GFN1-xTB (tight binding) run on HfSi5C6 in R3 finished: lowest Γ-point phonon frequency excluding acoustic modes (imaginary reported as negative) = 121.2 cm⁻¹
HSE06 run on strontium peroxide in Cmcm, uniaxially strained by -3% along [100], zero transverse strain finished: calculated Eg^dir = 4.895 eV
GGA-PBEsol run on IrCuAl2 in Fm-3m finished: C44 = 110.2 GPa, Drude ħω_p (rms average over x, y and z) = 7.187 eV, orientationally averaged ρλ figure of merit = 8.457 10⁻¹⁶ Ω m², Poisson's ratio (Hill) = 0.374
r²SCAN run on SnHgS2 in R3m (remark: without LO-TO splitting) finished: highest Γ-point phonon frequency = 287 cm⁻¹
GGA-PBEsol run on Ba3SrHf4O12 in Amm2, +3.6% biaxial strain in (001), no Poisson relaxation finished: average nearest-neighbor distance = 2.262 Å, shortest O–X distance (X in the first shell) = 2.073 Å, maximum first-shell bond length around oxygen = 2.152 Å
GGA-PBEsol run on In2Ga2AlAs5 in I-4m2 finished: bulk modulus B = 64 GPa
rVV10 run on NbSe2 in P63/mmc finished: volume per atom = 22.5 Å³/atom; vs experiment: NbSe2 (P-6m2): volume = 21.56 Å³/atom (diffraction)
LDA (VWN) run on LaSeF in R-3m, on the lattice of LaSF finished: calculated band-gap energy = 2.35 eV; vs experiment: unstrained LaSeF (P4/nmm): band gap = 2.2 eV
PET-OMAD-S (machine-learned potential) run on RuCu5 in R32 finished: C44 = 45.15 GPa, Poisson's ratio (Hill) = 0.353, polycrystalline P-wave velocity = 5.118 km s⁻¹, transverse acoustic velocity vT in polycrystalline form = 2.437 km s⁻¹, ΘD (elastic) = 358.5 K
GGA-PBEsol run on BaSrAuZn in R3m finished: C13 = 9.45 GPa, C33 = 19.97 GPa, C44 = 5.72 GPa, Drude ħω_p (rms average over x, y and z) = 3.540 eV, basal-plane Drude plasma energy ħω_p = 3.709 eV, Drude plasma frequency for light polarized along c = 3.176 eV
PET-OMat-S (machine-learned potential) run on wurtzite-derived Mg2SbN3, uniaxially strained by -2.4% along [001], zero transverse strain finished: E_strain = 4.557 meV atom⁻¹, axial stress under uniaxial loading (tensile positive) = -4.343 GPa
GGA-PBEsol run on Cd3Ge3S2Se2Te2 in Cm finished: formation energy from the elements = -0.30 eV per atom
SCAN+rVV10 run on YScIn2N4 in R-3m finished: formation energy from the elements = -1.05 eV per atom
HISS run on Al2Se5 in I4/m, -0.5% isotropic strain within the (001) plane finished: calculated band-gap energy = 2.65 eV
r²SCAN run on monoclinic NiP2 in C2/c finished: formation energy from the elements = -0.42 eV per atom; vs experiment: formation enthalpy = -40 kcal/mol (298 K)
rVV10 run on SnGe4Se4Te in R3m (remark: without LO-TO splitting) finished: highest Γ-point phonon frequency = 186 cm⁻¹